r2SCAN+rVV10 gives Ag15Sn7TcBSe8S16 [P1] a largest atomic moment of 3.11 μB, a magnetisation of 0.00 T and a lead of parallel spins over the best other order of -6 meV per magnetic atom.
DFT-r2SCAN gives Cu2Mg9Zn14Te24 [Pm] an electronic permittivity by r2SCAN of 7.02.
B3LYP predicts that Mg2Pt3O8 [R-3m] has a net moment of 0.0 μB/atom.
DFT-r2SCAN gives the (0001) surface plane of Sc2B3C [P6/mmm] a surface energy of 3.0 J/m2.
DFT-HSE06 gives Zn2Ga2O5 [R3m] a calculated band gap of 3.0 eV.
r2SCANh gives Ca23YPaW7O48 [P-1] a volume of 13 Å³/atom.
DFT-r2SCAN predicts that ZnBe4O5 [Imm2] has a volume of 8 Å³/atom.
r2SCAN+U predicts that the (201) surface plane of Cu3Ti2Ta2O12 [Pn-3] (remark: may be polar) has a surface energy of 1.4 J/m2.
DFT-r2SCAN gives CdSnSe2 [R-3m] a volume of 25 Å³/atom.
r2SCAN+rVV10 gives Bi2Zr6N5 [R-3m] a net moment of 0.0 μB/atom.
DFT-r2SCAN predicts that Ta3C2 [R-3m] has an energy of formation of -0.7 eV/atom.
r2SCAN+rVV10 predicts that Cs6Na3Cl2 [P4/mbm] has an energy of formation of -0.8 eV/atom.
DFT-r2SCAN gives Cu3Se2S [Cmcm] a net moment of 0.0 μB/atom.
DFT-HSE06 predicts that LiNbO3-type PbZnO3 has an energy of formation of -1.0 eV/atom.
DFT-r2SCAN predicts that ScCoGa4Ge [P4/mmm] has a net moment of 0.0 μB/atom.
r2SCAN+rVV10 gives CsIr4Al3Ge [P4/nmm] a volume of 18 Å³/atom.
DFT-r2SCAN predicts that Li6MgHf2Zr2N8 [R-3m] has a volume of 10 Å³/atom.
DFT-r2SCAN gives LiTa6Nb12C15S6 [P31m] a shear modulus of 83 GPa and a Young's modulus of 204 GPa.
DFT-r2SCAN predicts that Gd8Si4O19 [P1] has a density of 6.73 g/cm³, an energy above competing phases of 23 meV/atom and a cohesive energy of 6.88 eV/atom.
DFT-r2SCAN gives PrRuGe2 [Cmcm] (remark: 4f levels left out) a calculated band gap of 0.0 eV.
the study of a defect (r2SCAN, against HSE06's band edges) predicts that Cl in an interstitial position in SrAlSi5O2N7 [P1] has a defect's formation energy in mid-gap, under the growth that favours it of 2.75 eV and a mid-gap cost of interstitial Cl from its element of -0.33 eV.
r2SCANh predicts that AuInGa14O24 [P1] has a calculated band gap of 2.3 eV.
r2SCAN+rVV10 predicts that K3Mg2F7 [I4/mmm] has a bulk modulus of 65 GPa.
DFT-r2SCAN predicts that silver tantalate [R-3c] has a volume of 12 Å³/atom. Experiment gives AgTaO3 (R3c) a volume of 12.10 Å³/atom (diffraction).